{"formula": "CuNiTe2", "sg": "P-3m1", "case": "(10-10) surface, 10.8 Å film", "xc": "PET-OMat-S (machine-learned potential)", "E_surf [J m-2]": 0.35}
{"formula": "cubic Y₃ScCu₄", "sg": "Im3̄m", "xc": "r2SCAN meta-GGA", "ΔHf [eV per atom]": -0.23}
{"formula": "NaCl", "xc": "GW (G₀W₀@PBE)", "calculated band gap [eV]": 7.83, "measured": "band gap = 9.0 eV"}
{"formula": "rhombohedral Ga₇AsSb₆", "sg": "R3m", "case": "Se_Sb (site 2 of 6), x_Se = 16.7%", "xc": "r2SCAN+rVV10", "DOS within ~0.4 eV of EF [states/eV per atom]": 0.135}
{"formula": "Hf4ZnSn", "sg": "C2/m", "case": "(010) surface, 5.4 Å film", "xc": "GGA-PBE", "remark": "doubtful: it includes the strain energy of another functional's geometry", "E_surf [J m-2]": 1.80}
{"formula": "wurtzite MgO", "sg": "P63mc", "case": "(11-20) surface, 8.3 Å film", "xc": "revPBE+D3(BJ)", "electron affinity [eV]": 2.25, "measured": "MgO (Fm-3m): electron affinity = 0.85 eV"}
{"formula": "(100)-oriented alpha-CdSO₄ surface", "case": "9.8 Å thick", "xc": "GGA-PBE", "calculated band gap [eV]": 2.87}
{"formula": "Mg₅ZnO₆", "case": "(100) surface slab, ~13 Å thick, outermost Mg replaced by Sn", "xc": "LAK", "ionization energy [eV]": 5.14}
{"formula": "(100)-oriented TiO₂-II surface", "case": "6.8 Å thick", "xc": "GGA-PBE", "remark": "doubtful: it includes the strain energy of another functional's geometry", "E_surf [J m-2]": 1.19, "measured": "TiO2 (rutile, P42/mnm): mean surface energy = 2.2 J/m² (surface enthalpy)"}
{"formula": "monoclinic RuVO₄", "sg": "P2₁/c", "xc": "r2SCAN meta-GGA", "DOS within ~0.4 eV of EF [states/eV per atom]": 0.785}
{"formula": "monoclinic K₃RbF₂Cl₂", "sg": "Pm", "xc": "PBE+D3(BJ)", "calculated band gap [eV]": 5.06}
{"formula": "tetragonal Ti₂CN", "sg": "P4/mmm", "case": "Se_C, 1/8 substitution", "xc": "MACE-MPA-0 (machine-learned potential)", "energy of substitution [eV]": 2.73}